[DFT (r2SCAN)] rock-salt indium monoselenide: ΔEf = -0.5 eV per atom; vs experiment: InSe (R3m): formation enthalpy = -118 kJ/mol (at 298 K)
[DFT (r2SCAN)] GdY15O24 (#5): ΔEf = -3.9 eV per atom
[r2SCAN+rVV10] BaSrCuGe (R3m): ΔEf = -0.4 eV per atom
[DFT (r2SCAN)] palladium(II) disulfate (PdS2O7) (#14): ΔEf = -1.1 eV per atom
[r2SCAN+rVV10] W0.738Mo0.262S2 (#194), random substitutional alloy: ΔEf = -0.9 eV per atom
[DFT (r2SCAN)] Be0.5Zn0.5SiN2 (#33), random substitutional alloy: ΔEf = -1.1 eV per atom
[DFT (r2SCAN)] V0.733Ta0.267B (Cmcm), random alloy: ΔEf = -0.9 eV per atom
[DFT (r2SCAN)] Ca3Ni4In4 (I-43m): ΔEf = -0.4 eV per atom
[r2SCAN+rVV10] Sr3Cu2O4Br2 (I4/mmm): ΔEf = -2.1 eV per atom
[DFT (r2SCAN)] A-site-ordered perovskite SrCu3Ru4O12: ΔEf = -1.3 eV per atom
[r2SCAN+U] (V0.875Al0.125)2O3 (#15), random substitutional alloy: ΔEf = -2.6 eV per atom
[r2SCAN+rVV10] Al2Si2O5(OH)4 (#9): ΔEf = -2.5 eV per atom; vs experiment: formation enthalpy = -4118.8 kJ/mol, or -2.5111 eV/atom (dickite, 298.15 K)
[r2SCAN+rVV10] InSb2Se4Br (#12): ΔEf = -0.5 eV per atom
[DFT (r2SCAN)] Ba2Ta11Nb4O32 (#148), random substitutional alloy: ΔEf = -3.0 eV per atom
[r2SCAN+rVV10] Sr2CuZn (#160): ΔEf = -0.1 eV per atom
[DFT (r2SCAN)] Zn4SeS3 (P-43m): ΔEf = -0.9 eV per atom
[DFT (r2SCAN)] BaAg2S2 (P-3m1): ΔEf = -1.1 eV per atom
[r2SCAN+rVV10] CoNbTe2 (#64): ΔEf = -0.4 eV per atom
[DFT (r2SCAN)] GdAl0.5Sc0.5O3 (#62), random substitutional alloy: ΔEf = -3.7 eV per atom
[r2SCAN+rVV10] antiperovskite La3AlN (#221): ΔEf = -0.9 eV per atom
[DFT (r2SCAN)] Hf6C5O (#12): ΔEf = -1.4 eV per atom
[r2SCAN+rVV10] Ba2GeSe4 (#11): ΔEf = -1.6 eV per atom
[r2SCAN+rVV10] Ba4In2Te2S5 (#127): ΔEf = -1.8 eV per atom
[r2SCAN+rVV10] Zr5Se8 (#8): ΔEf = -1.5 eV per atom
[r2SCAN+rVV10] Cd0.25Zn0.75GeAs2 (#122), random substitutional alloy: ΔEf = -0.2 eV per atom
[DFT (r2SCAN)] Ni0.233Rh0.767Al (#221), random substitutional alloy: ΔEf = -1.0 eV per atom
[DFT (r2SCAN)] AlNb0.65Ta0.35O4 (#12), random substitutional alloy: ΔEf = -3.1 eV per atom
[r2SCAN+rVV10] CuAlTe0.5Se1.5 (I-42d), random alloy: ΔEf = -0.6 eV per atom
[r2SCAN+rVV10] Sc2Te1.5Se1.5 (#70), random substitutional alloy: ΔEf = -1.7 eV per atom
[r2SCAN+rVV10] Sb2S1.5Se1.5 (#62), random substitutional alloy: ΔEf = -0.3 eV per atom
[DFT (r2SCAN)] Hf3TaC4 (#166): ΔEf = -1.0 eV per atom
[r2SCAN+rVV10] La2RuC (#71): ΔEf = -0.2 eV per atom